[GGA-PBEsol] BiF7Pb2 (#8): E_form = -2.3 eV/atom
[r²SCAN] Ag2Cu2O3 (#141): net spin moment = 0.0 μB/atom
[r²SCAN] Cs3ScV2O8 (P-3m1): V/N = 18 A^3/atom
[r2SCAN+rVV10] AlF6Tl (#84): effective mass of electrons = 0.48 m₀
[r²SCAN] Pd4PbBi2P (Imm2): net spin moment = 0.0 μB/atom
[r²SCAN] BaMg(CO3)2 (R-3c): V/N = 12 A^3/atom; vs lab value: BaMg(CO3)2 (R32): volume = 12.21 Å³/atom (diffraction)
[r²SCAN] γ-Ga (Cmcm), (131) surface: WF = 4.2 eV; vs lab value: Ga (Cmce): work function = 4.12 eV (photoelectric)
[r²SCAN] cubic Laves phase Ir2Sr, (111) surface: surface formation energy = 1.3 J/m2
[r2SCAN+rVV10] Ce2N3Re (#71), (101) surface: surface formation energy = 2.1 J/m2
[HSE06 with PBE spin-orbit shift and PBE potential alignment] cation-first junction between GaInP2 and underlying Ga4PAs3 held at +2.1% strain (remark: positive if it keeps its carrier in the second material): valence-band offset ΔE_v = 0.265 eV, conduction-band discontinuity ΔE_C = 0.114 eV
[r²SCAN] LaMgSnF (P4/nmm): theoretical density = 5.56 g/cm^3, atomization energy per atom = 4.34 eV/atom
[r²SCAN] AuGa (#62), (210) surface: surface formation energy = 0.8 J/m2
[r²SCAN] O4PbRb4 (#2): V/N = 23 A^3/atom
[HSE06+D3] CsNaO (P4/nmm): E_form = -1.2 eV/atom
[r2SCAN, averaged at 300 K] ClInO (#59): average effective mass of holes = 1.79 m₀
[r2SCAN+rVV10] BiLiRh (#62): theoretical VBM–CBM gap = 0.0 eV
[PET-MAD, on a structure that it relaxed and DFT didn't] NiAs-type NiSb, (10-10) surface: adsorption energy of atomic hydrogen with the structure optimized and evaluated by a machine-learning potential = -0.35 eV, energy of adsorption of CH3 from a machine-learning force field (MLFF) at the MLFF-relaxed geometry = 0.50 eV, MLP-predicted E_ad of H minus that of CH3 on the MLP-relaxed structure = -0.85 eV
[r2SCAN+rVV10] Zr12P13Se11 (Pmm2): shear modulus of elasticity = 51 GPa, tensile modulus = 130 GPa
[r²SCAN] LuCuAs2 (P4/nmm): net spin moment = 0.0 μB/atom
[r²SCAN] K5Na(IO3)6 (P3): E_form = -1.0 eV/atom
[r²SCAN] AuRhZn2 (#225): net spin moment = 0.0 μB/atom
[r²SCAN] BaAuGa3 (I4mm), (112) surface: surface formation energy = 0.7 J/m2
[GGA-PBE] AlNaSi (#194): theoretical density = 1.83 g/cm^3, energy relative to the most stable decomposition products = 98 meV atom⁻¹, atomization energy per atom = 3.03 eV/atom
[r2SCAN+rVV10] CsTi3Bi5 (P6/mmm): theoretical density = 8.06 g/cm^3, atomization energy per atom = 3.53 eV/atom, DOS at the Fermi level = 0.514 per eV per atom